Computed values

Calculations on Ni incorporated on the vanadium sublattice (Ni_{V}) (site 1 of 2) in MnV2ZrO6 [R3] (1 out of 8) with DFT-HSE06 yield a calculated max. energy gap near EF of 1.727 eV, a calculated energy gap between occupied and unoccupied states of 0.000 eV, a total magnetization of the cell of 5 μB and a max. atomic spin moment ms of 4.546 μB. Calculations on ordered In0.25Al0.75N [Pm] with HSE12 yield a calculated max. energy gap near EF of 3.974 eV and a calculated energy gap between occupied and unoccupied states of 3.974 eV. Calculations on a sheet of SbTeCl with LAK yield a calculated max. energy gap near EF of 1.904 eV and a calculated energy gap between occupied and unoccupied states of 1.904 eV. Calculations on MgCdSTe [Pmm2] with DSH yield a calculated max. energy gap near EF of 2.457 eV and a calculated energy gap between occupied and unoccupied states of 2.457 eV. Calculations on K2YSbTe4 [P2/m] with DFT (LDA) yield a calculated max. energy gap near EF of 1.193 eV and a calculated energy gap between occupied and unoccupied states of 1.193 eV. Calculations on B incorporated on the Be sublattice (BBe) in orthorhombic BeSiN2 [Pna21] (1 out of 8) with DFT (LDA) yield a calculated max. energy gap near EF of 4.749 eV and a calculated energy gap between occupied and unoccupied states of 0.000 eV. With r2SCAN+rVV10, we obtain for SrSc2O4 [Fd-3m] a calculated max. energy gap near EF of 4.062 eV and a calculated energy gap between occupied and unoccupied states of 4.062 eV. Calculations on polar orthorhombic ZrO2 with DFT-HSE06 yield a calculated max. energy gap near EF of 5.498 eV and a calculated energy gap between occupied and unoccupied states of 5.498 eV. Experimentally, ZrO2 (phase not stated) has a band gap of 5.6 eV. With DFT-PBEsol, we obtain for Te incorporated on the S sublattice (TeS) in KCuS [Pnma] (1 out of 8) a calculated max. energy gap near EF of 1.675 eV and a calculated energy gap between occupied and unoccupied states of 1.675 eV. Calculations on stillwellite-type SrBPO5 with MS2 yield a calculated max. energy gap near EF of 6.037 eV and a calculated energy gap between occupied and unoccupied states of 6.037 eV. Calculations on Te substituting for Si in chalcopyrite MgSiAs2 [I-42d] (1 in 8) with GW (G0W0 from r2SCAN) yield a calculated max. energy gap near EF of 0.650 eV and a calculated energy gap between occupied and unoccupied states of 0.369 eV. As measured, undoped MgSiAs2 (I-42d) has a band gap of 1.83 eV. With DD-r2SCANH, we obtain for Ruddlesden-Popper K3Ni2F7 (remark: not the ground state) a calculated max. energy gap near EF of 9.646 eV, a calculated energy gap between occupied and unoccupied states of 9.646 eV and a max. atomic spin moment ms of 1.859 μB.